Simulation summary

Task: estimate the DFT (PBEsol) result for a neutral Cr vacancy in Ti3CrN4 [Pmmm] (32-atom cell).
Answer: density of states within about 0.4 eV of the Fermi energy 0.405 states/eV per atom, DOS spin polarization near E_F -6.39 % and max. atomic spin moment m_s 1.705 μB

Q: What does hybrid DFT (HSE06) give for a N dopant on an O site (4-fold site) in Zr2BiNaO6 [R3, #146] (1 out of 18)?
A: The ΔE_sub is 5.19 eV.

Q: What does DFT (PBEsol) give for the (11-20) surface of InSbSnS [R3m, #160] (9.5 Å thick film)?
A: The VBM depth below vacuum is 4.66 eV.

Experimentally, Ce3TiSb5 (P63/mcm) has an ordered moment of 2.15 μB (for Ce, 1.5 K, neutron powder diffraction).
Q: What does v2-sregTM give for Ce3TiSb5 [P63/mcm]?
A: The density of states within about 0.4 eV of the Fermi energy is 1.087 states/eV per atom, the DOS spin polarization near E_F is 60.19 % and the max. atomic spin moment m_s is 0.809 μB.

Q: What does DFT (r2SCAN) give for the (10-10) surface of InZnNi4Hf2 [P-3m1, #164] (10.8 Å thick film)?
A: The average nearest-neighbour interatomic distance is 2.446 angstrom, the geometric slab thickness excluding atomic radii is 9.452 angstrom and the shortest interatomic distance is 2.294 angstrom.

Q: What does hybrid DFT (HSE06) give for an I dopant on a Se site in Al2MgSe4 [I-4, #82] (1 out of 20)?
A: The calculated widest gap in the density of states around E_F is 3.467 eV and the calculated HOMO-LUMO gap is 0.000 eV.

Q: What does DFT (LDA) give for the (110) surface of Ga2CoRu [Fm-3m, #225] (6.2 Å thick film) (remark: doubtful)?
A: The WF is 5.08 eV.

Q: What does vdW-DF3-opt2 give for a slab cut parallel to the (110) plane of AuPdYMg (~12 Å thick)?
A: The WF is 3.63 eV.

Task: estimate the DFT (r2SCAN) result for the (110) surface of lutetium digermanate [C2/m, #12] (5.4 Å thick film).
Answer: E_vac − E_CBM 3.13 eV

Q: What does r2SCAN+SOC give for a Ga dopant on a Ge site (site 3 of 3) in ordered Ge0.75Si0.25 [Pmma, #51] (1 out of 24) (remark: doubtful: it includes the strain energy of another functional's geometry)?
A: The ΔE_sub is 0.33 eV.

Q: What does vdW-DF2 give for Al substituting for Si (3-fold site) in Sc2FeSi2 [C2/m] (1 in 12) (remark: doubtful: it includes the strain energy of another functional's geometry)?
A: The ΔE_sub is 0.45 eV.

Task: estimate the r2SCAN+D4+SOC result for a neutral In vacancy (site 1 of 3) in ordered In0.375Al0.625P0.75Sb0.25 [Cm, #8] (48-site supercell, all Δμ = 0 relative to the elemental phases) (remark: doubtful: it includes the strain energy of another functional's geometry).
Answer: E_form 3.60 eV

Q: What does PET-OMAD-S (machine-learned potential) give for the (10-10) surface of C14 Laves phase Tc2Sc (9.0 Å thick film)?
A: The surface energy is 2.36 J/m².

Task: estimate the DFT (r2SCAN) result for Sc8C4N [R-3m, #166] (remark: doubtful: the average over energy may be far from the value at the Fermi level itself, and can even change the other way).
Answer: density of states within about 0.4 eV of the Fermi energy 0.506 states/eV per atom

Task: estimate the DFT (PBEsol) result for the (100) surface of ScTiTaO6 [P42nm] (9.4 Å film).
Answer: surface energy 1.01 J/m²

Q: What does hybrid DFT (HSE06) give for a neutral Te antisite on the Se site in Al2TeSe4 [I4/m, #87] (28-site supercell, all Δμ = 0 relative to the elemental phases)?
A: The E_form is 0.62 eV.

Q: What does SG4 give for MoTaNb6 [Cmcm, #63]?
A: The V/N is 17.2 Å3/atom.

Task: estimate the hybrid DFT (HSE06) result for the (001) surface of MnNiGe [Pnma] (10.5 Å film).
Answer: calculated band gap 0.00 eV

Q: What does DFT (r2SCAN) give for a F dopant on an O site in NbHfSrBaO6 [F-43m, #216] (1 out of 24)?
A: The density of states within about 0.4 eV of the Fermi energy is 0.287 states/eV per atom.

Q: What does PBEsol+DMFT give for a neutral Te vacancy in SrNi2TeO6 [R3] (40-atom cell) (remark: doubtful: a label or description may not fit the structure that was computed)?
A: The largest lasting magnetic moment of any d shell in the paramagnetic regime is 1.835 μB and the instantaneous d-shell moment (maximum over sites) is 1.883 μB.

Q: What does r2SCAN+D3(BJ) give for ZrSn2Te2Se4 [Cm]?
A: The V/N is 28.7 Å3/atom.

Task: estimate the SevenNet-0 (machine-learned potential) result for a Hf dopant on a Ta site (site 2 of 3) in TaZrC2 [P3m1, #156] (1 out of 9).
Answer: ΔE_sub -0.80 eV

Q: What does r2SCANh give for LuRa2SbO6 [Fm-3m, #225]?
A: The calculated widest gap in the density of states around E_F is 4.949 eV and the calculated HOMO-LUMO gap is 4.949 eV.

Q: What does DFT (r2SCAN) give for the (11-20) surface of Fe6Co [R-3] (10.5 Å film)?
A: The magnetic moment per atom is 2.59 μB/atom.

Task: estimate the DFT (PBEsol) result for a Pd dopant on a Pt site in AlGaPt2Sr [I-4m2, #119] (1 out of 10).
Answer: density of states within about 0.4 eV of the Fermi energy 0.462 states/eV per atom

Task: estimate the HISS result for the (11-20) surface of PdSrSb [P63/mmc, #194] (6.7 Å thick film).
Answer: WF 3.70 eV

Task: estimate the DFT (r2SCAN) result for CuNiTa [P-6m2, #187].
Answer: density of states within about 0.2 eV of the Fermi energy 0.668 states/eV per atom and mean Fermi velocity ⟨v_F⟩ 4.602 10⁵ m/s

Q: What does r2SCAN-L give for Mg3CuO4 [Pm-3m]?
A: The formation energy from the elements is -2.35 eV/atom.

Q: What does BEEF-vdW give for ordered HfAl2.5Ga0.5 [C222, #21]?
A: The density of states within about 0.4 eV of the Fermi energy is 0.346 states/eV per atom and the alloy formation enthalpy from the I4/mmm parent compounds HfGa3 and HfAl3 is 7.974 meV/atom.

Task: estimate the DFT (PBEsol) result for the (001) surface of In2PdLa [Cmcm, #63] (11.2 Å thick film).
Answer: surface energy 1.16 J/m²

Task: estimate the DFT (r2SCAN) result for B substituting for C (site 4 of 7) in Hf4Zr3C7 [Cm] (1 in 21).
Answer: ΔE_sub 1.34 eV

Task: estimate the DFT (PBEsol) result for a neutral Ni vacancy in NiVP [P-62m, #189] (cell size N_atoms = 27).
Answer: density of states within about 0.4 eV of the Fermi energy 0.938 states/eV per atom